Simulation summary

Within TM, a Mg4PdBi(001) slab in No. 15 (7.9 Å thick film) (remark: doubtful: it includes the strain energy of another functional's geometry) is found to have an E_surf of 0.98 J/m2. A neutral P vacancy (site 1 of 5) in In3Al3P5Sb in Cm (36-atom cell) was studied in HISS, where its largest atomic spin magnetic moment equals 0.206 μ_B. Within DFT-HSE06, a ScPbIO6(11-20) slab in No. 149 (8.1 Å thick film) is found to have a CBM depth below vacuum of 4.72 eV. a PdZn5(10-10) slab in No. 189 (4.1 Å thick film) was studied in DFT-PBEsol, where its E_surf equals 1.24 J/m2. Within SOGGA, a F substitutional on O (site 3 of 6) in BaLaZnNbO6 in No. 1 (sublattice concentration 1/24) (remark: doubtful: the cells may differ in a second way, such as a distortion that only some of them made, so their differences needn't come from the stated change) is found to have a calculated largest gap near EF of 3.043 eV and a calculated E_LUMO − E_HOMO of 0.225 eV. Rh4InSe8 in No. 216 was studied in DFT-r2SCAN, where its enthalpy of formation equals -0.53 eV atom⁻¹. Within DFT (LDA), MgZn5O6 in No. 12 (remark: doubtful: it includes the strain energy of another functional's geometry) is found to have an enthalpy of formation of -1.98 eV atom⁻¹. a CdZn4S5(100) slab in No. 44 (3.8 Å thick film) was studied in DFT-r2SCAN, where its calculated min. direct gap equals 3.091 eV. Experimentally, CdZn4S5 (alloy, F-43m) has a band gap of 3.25 eV (film, 190 nm, optical absorption). Pd3Bi in No. 51 was studied in r2SCAN+D3(BJ), where its density of states within about 0.4 eV of the Fermi energy equals 0.473 states/eV per atom. Within MACE-MPA-0 (machine-learned potential), SrZn2InGa in No. 44 is found to have a K0 of 44 GPa. Within DFT-PBEsol, a neutral Mg vacancy in MgRh2Al in No. 225 (32-atom simulation cell, with respect to the elemental phases) (remark: doubtful) is found to have an E_form of 2.98 eV. A two-dimensional (2D) nanosheet of ZrTi2SnSe8 in No. 12 (number of layers: 2) was studied in DFT (LDA) (remark: doubtful: the cells may differ in a second way, such as a distortion that only some of them made, so their differences needn't come from the stated change), where its density of states within about 0.2 eV of the Fermi energy equals 0.202 states/eV per atom. Within DFT-r2SCAN, a Si substitutional on As in Ca2AlGeAs in No. 2 (sublattice concentration 1/6) is found to have a substitution energy of 2.68 eV. Within WC, ZnHgSSe in No. 9 (remark: doubtful: the gap is so narrow that the bands may be inverted) is found to have a direction-averaged hole mass mh (harmonic mean) of 0.079 m₀. Within PBEsol+U, elpasolite-type K2LiFeF6 in No. 225 is found to have a calculated largest gap near EF of 3.533 eV and a calculated E_LUMO − E_HOMO of 3.533 eV. a Zn3In(010) slab in No. 63 (12.6 Å thick film) was studied in DFT-PBEsol, where its work function Φ equals 4.15 eV. MnRhNiGa in No. 216 was studied in DFT-PBEsol, where its density of states within about 0.2 eV of the Fermi energy equals 0.625 states/eV per atom, its ⟨vF⟩ equals 3.815 10⁵ m/s, its spin polarization near the Fermi level equals -22.29 % and its largest atomic spin magnetic moment equals 3.476 μ_B. Within DFT-r2SCAN, a Ca substitutional on K in KAg2AlF6 in No. 148 (sublattice concentration 1/4) is found to have a substitution energy of -1.79 eV. A neutral Zr vacancy in Zr2PtGa3 in No. 194 (36-atom simulation cell, with respect to the elemental phases) was studied in PET-OMat-S (machine-learned potential), where its E_form equals 2.02 eV. Within DFT-HSE06, a neutral Sb-on-Ge antisite (site 2 of 2) in La8Ge5Sb in No. 82 (28-atom simulation cell) is found to have a density of states within about 0.4 eV of the Fermi energy of 0.558 states/eV per atom. TaS2H in No. 160 was studied in MACE-MPA-0+D3(BJ) (machine-learned potential), where its enthalpy of formation equals -1.00 eV atom⁻¹. A neutral Ir vacancy in BaIr2O6 in No. 162 (27-atom simulation cell, with respect to the elemental phases) was studied in DFT-HSE06 (remark: doubtful: it includes the strain energy of another functional's geometry), where its E_form equals 5.75 eV. a CdO(0001) slab in No. 194 (11.8 Å thick film) was studied in DFT-HSE06, where its calculated min. direct gap equals 1.596 eV. Measurements on bulk CdO (rock salt, Fm-3m) find a smallest direct gap of 2.3 eV. A neutral S vacancy (site 1 of 3) in a sheet of PtNb2S6 (27-atom simulation cell) was studied in DFT-r2SCAN (remark: doubtful), where its work function Φ equals 5.49 eV.